Calculated properties

| Crystal | Symmetry | Case | observed | Method | Remark | Result |
|---|---|---|---|---|---|---|
| Ag4Ta7SbF48 | P1, no. 1 | - | - | HSE06 | - | computed band gap 3.12 eV |
| ZrAsS | P4/nmm, no. 129 | - | - | HSE06 | - | computed band gap 0.00 eV |
| Ca2(CN2)F2 | P-3m1, no. 164 | - | - | HSE06 | - | volume 14.3 Å³ per atom |
| MnRuSn4 | I422, no. 97 | - | - | r2SCAN | - | volume 20.0 Å³ per atom |
| La3InTe6 | Cmc2_1, no. 36 | - | - | the study of doping limits (r²SCAN, against HSE06's band edges) | - | p-type doping limit above the valence-band top 0.03 eV |
| TaNb4Se2S2 | C2/m, no. 12 | - | - | r²SCAN+rVV10 | - | magnetic moment 0.00 μB per atom |
| Y2Cu2Zn(011) slab | Immm, no. 71 | - | - | r2SCAN | on (011), with the saddle 0.77 eV below the gas | barrier to splitting gaseous H2O in r2SCAN 0.00 eV |
| Ti3Zn2In2 | Cmmm, no. 65 | - | - | r2SCAN | - | magnetic moment 0.00 μB per atom |
| Ta2Cr3Si(21-30) slab | P6_3/mmc, no. 194 | no spin | - | r²SCAN+rVV10 | - | work function 4.15 eV |
| La6BiS4 | Cmcm | no spin | - | r²SCAN+rVV10 | - | formation energy -1.99 eV per atom |
| KLuZnSe3 | Cmcm, no. 63 | - | - | HSE06 | - | computed least direct gap 3.13 eV; computed band gap with spin-orbit coupling 3.02 eV |
| Rb2(SeH)I | P2_1/m, no. 11 | - | - | r²SCAN+rVV10 | - | volume 36.2 Å³ per atom |
| Hf2TcAl | P4/mmm | - | - | r2SCAN | - | shear modulus 88 GPa; Young's modulus 222 GPa |
| YCoGe | Pnma, no. 62 | - | - | r²SCAN+rVV10 | - | magnetic moment 0.00 μB per atom |
| Cu24Ti4OsMo3Se32 | I-42m, no. 121 | - | - | r2SCAN | - | shear modulus 22 GPa; Young's modulus 55 GPa |
| Sr4Zn3Al | Pmm2 | - | - | r2SCAN | - | shear modulus 13 GPa; Young's modulus 33 GPa |
| calcium monoaluminate (CaAl2O4) | Pna2_1, no. 33 | - | CaAl2O4 (P21/c): volume = 12.76 Å³/atom (diffraction) | r2SCAN | - | volume 12.3 Å³ per atom |
| Ag16BiIn7B8S32(211) slab | I-4, no. 82 | - | - | r2SCAN | - | surface energy 0.44 J/m² |
| orthorhombic perovskite yttrium orthocobaltite | - | - | - | r²SCAN+U | - | density 6.35 g/cm³ |
| Sc2MnFe3 | R-3m, no. 166 | - | - | r2SCAN | - | bulk modulus 96 GPa |
| ZrW2O8 | P-3m1 | - | - | r²SCAN+rVV10 | - | exfoliation energy 34.0 meV/Å²; exfoliation energy without the dispersion term 17.28 meV/Å² |
| ScAsSe | P4/nmm, no. 129 | neutral vacancy on the selenium sublattice | - | r2SCAN | - | change of the net moment by a vacancy 0.00 μB |
| InGe2SbTe5 | P3m1 | (0001) surface | - | r²SCAN+rVV10 | - | surface energy 0.15 J/m² |
| InGaAsP | R3m, no. 160 | - | - | HSE06 with spin-orbit coupling | - | narrowing of HSE06's band gap by spin-orbit coupling 0.08 eV |